Formula, Symmetry, System, Functional, Remark, Result, experiment
GeSi₃O₈, Pmmm, "uniaxially strained by -1.5% along [001], zero transverse strain", CHGNet 0.3.0+D3(BJ) (machine-learned potential), -, "energy relative to the unstrained cell 3.088 meV/atom; uniaxial stress, positive in tension -8.284 GPa", -
CuAu-ordered GaAlN₂, -, uniaxially strained by -1.5% along [001], GW (G₀W₀@PBE), -, theoretical smallest direct gap 4.157 eV, -
silver chromium selenide AgCrSe₂, R3̄m, -, revPBE, doubtful, density of states within about 0.2 eV of the Fermi level 0.095 states/eV per atom; spin polarisation near the Fermi level 91.08 %, -
indium gallium antimonide In₃GaSb₄, P4̄3m, -, PBEsol, -, energy of formation -0.07 eV per atom, -
barium calcium zirconium oxide Ba₄CaZr₅O₁₅, Cmmm, -, rigid-ion Morse (force field), -, volume 14.6 Å³ per atom, -
SnSiGe₂, P3m1, -, GFN1-xTB (tight binding), -, volume 25.5 Å³ per atom, -
CsCl-type MgPd, Pm-3m, -, SevenNet-0 (machine-learned potential), -, volume 16.2 Å³ per atom, volume 15.19 Å³/atom (diffraction)
vanadium ruthenium niobium oxide VRuNb₂O₈, Immm, under biaxial strain of -2% in the (001) plane, PBEsol, doubtful, net moment 0.03 μB per atom, -
zirconium titanium niobium nitride ZrTiNb₄N₆, C2, under biaxial strain of +1.6% in the (001) plane, r2SCAN, -, longest distance from Nb to its first shell of neighbours 2.315 Å; strain normal to the (001) plane -1.617 %, -
MgIr2O4, Fd-3m, +1% biaxial strain in the (001) plane, PET-OMAD-S (machine-learned potential), without LO-TO splitting, top optical phonon 598 cm⁻¹, -
Li2AgSb, Fm-3m, -, r2SCAN, -, volume 17.7 Å³ per atom, Li2AgSb (F-43m): volume 17.83 Å³/atom (diffraction)
AlScO3, C2/m, -, PBEsol, -, density 3.551 g/cm³; mean distance to the nearest neighbour 1.829 Å; lattice constant a 12.60 Å; lattice constant b 3.116 Å; lattice constant c 5.840 Å; β of the conventional cell 101.8 °, "AlScO3 (perovskite, Pnma): density 4.28 g/cm³"
B2 LuAu, Pm3̄m, -, PBEsol, -, density of states within about 0.2 eV of the Fermi level 0.492 states/eV per atom; mean Fermi velocity 7.080 10⁵ m/s, -
SiO₂, C2, uniaxially strained by -1% along [010], PBEsol, -, "energy relative to the unstrained cell 0.396 meV/atom; uniaxial stress, positive in tension -0.678 GPa", -
SnCSi₂O₈, C2, under biaxial strain of -0.75% in the (001) plane, PBE, -, lattice constant a 6.520 Å; lattice constant b 6.479 Å; lattice constant c 7.158 Å; density 3.458 g/cm³; mean distance to the nearest neighbour 1.566 Å; shortest distance from Si to its first shell of neighbours 1.634 Å, -
indium gallium aluminum phosphide InGaAlP₃, Cm, -, PBE, -, theoretical smallest direct gap 1.474 eV, -
hexagonal La₂O₃, P3̄m1, under biaxial strain of +3% in the (0001) plane, PBE+D3(BJ), -, lowest optical phonon at the zone centre (negative if imaginary) 104.5 cm⁻¹, -
yttrium aluminum indium nitride YAl₃InN₅, Imm2, -, PBEsol, -, mean electron mass 0.43 electron masses, -
Li2ScYS4, C2/m, on the lattice of Li2ScBiS4, GW (G₀W₀@PBE), -, theoretical smallest direct gap 3.501 eV, -
B2 TiZn, Pm-3m, started as Pmma, PW91, -, volume 15.5 Å³ per atom, -
Au₂ClBr, I4₁md, under biaxial strain of -1.2% in the (001) plane, PBE, -, strain normal to the (001) plane 1.000 %, -
4H-Ag, -, -, EAM (force field), -, energy relative to the bcc structure -36.64 meV/atom, -
spinel MgGa₂O₄, Fd3̄m, -, PBEsol, -, theoretical band gap 3.04 eV, -
scandium indium gallium oxide ScInGa₂O₆, P3̄m1, -, MACE-MPA-0 (machine-learned potential), -, volume 11.7 Å³ per atom, -
Cd2TeSe, Cm, -3% uniaxial strain along [010], r2SCAN+D3(BJ), -, mean electron mass 0.09 electron masses, -
In2Ga3As5, C2, "-3.6% uniaxial strain along [100], other dimensions held", PBEsol, -, "uniaxial stress, positive in tension -4.200 GPa", -
Zr4WC5, R-3m, +1.5% uniaxial strain along [0001], PBEsol, -, "density of states within about 0.2 eV of the Fermi level 0.235 states/eV per atom; energy relative to the unstrained cell 3.260 meV/atom; uniaxial stress, positive in tension 5.971 GPa", -
zinc blende ZnO, -, under biaxial strain of +2% in the (111) plane, r2SCAN, doubtful, lowest optical phonon at the zone centre (negative if imaginary) 375.4 cm⁻¹, -
TiHfCN, R3m, uniaxially strained by +3.6% along [11̄00], r2SCAN, -, volume 11.2 Å³ per atom, -
copper indium gallium oxide Cu₂InGaO₄, P3̄m1, -, HSE06, -, theoretical band gap 1.83 eV, -
NiIn3, Immm, -, LDA, -, energy of formation -0.07 eV per atom, -
BN, -, "2D slab, biaxially strained in plane by +2.4%", PW91, -, theoretical smallest direct gap 4.499 eV, -